Compound, Symmetry, System, Theory, Remark, Result, observed
4H-Ge, P63/mmc, "(0001) surface, 6.7 Å film, hydrogen-capped", DFT (PBE), -, γ (relative to bulk and molecular H2) 0.230 J/m^2, -
Ga2TeSe, P-6m2, "Bi substituting for Te, 1/8 substitution", DFT-LDA, doubtful, total magnetic moment per cell 0.363 μB; maximum spin magnetic moment on a single atom 0.128 μB, -
Cd3HgSTe3, R3m, -, DFT (PBEsol), -, incompressibility 44 GPa, -
In2Ga2S3Se, Pm, -, DFT (PBEsol), -, mean nearest-neighbour (NN) distance of gallium for a coordination number of 4 2.432 angstrom, -
TaAl, R-3m, -, DFT (PBE), -, electronic DOS in a window of about ±0.2 eV centered on the Fermi energy 0.641 states/eV per atom; average electron speed at the Fermi level 4.751 10⁵ m/s, -
Zn2SeTe, R3m, "(11-20) surface, t_film = 4.2 Å", PET-MAD-S 1.6+D3(BJ) (machine-learned potential), -, γ_surf 0.42 J/m^2, -
TaTi2Ge2Si4, P2, -, DFT (PBE), -, ρ_calc 6.598 g/cm3; average nearest-neighbor distance ⟨d_NN⟩ 2.590 angstrom; lattice parameter a 4.812 angstrom; lattice parameter b 6.685 angstrom; c-axis length 4.818 angstrom; β (conventional cell) 119.8 °, -
Ge2SiC, P3m1, "Al substituting for Si (next to 4 C), 1 in 8", DFT (PBEsol), -, electronic DOS in a window of about ±0.4 eV centered on the Fermi energy 0.146 states/eV per atom, -
TaNb2N3, P-6m2, "(11-20) surface, t_film = 7.3 Å", DFT (r2SCAN), -, calculated bandgap energy 0.00 eV, -
CsAlBr4, Pnma, -, DFT (PBEsol), -, volume per atom 37.2 Å3/atom, "volume 38.05 Å³/atom (293 K, diffraction)"
MgZnCd4O6, C2, -, DFT (PBEsol), -, alloy formation enthalpy from the C2 parent compounds MgZn5O6 and MgCd5O6 6.704 meV per atom, -
Mo2AsP, Pmn21, "(100) surface, 4.9 Å film", WC, -, electronic DOS in a window of about ±0.2 eV centered on the Fermi energy 0.571 states/eV per atom, -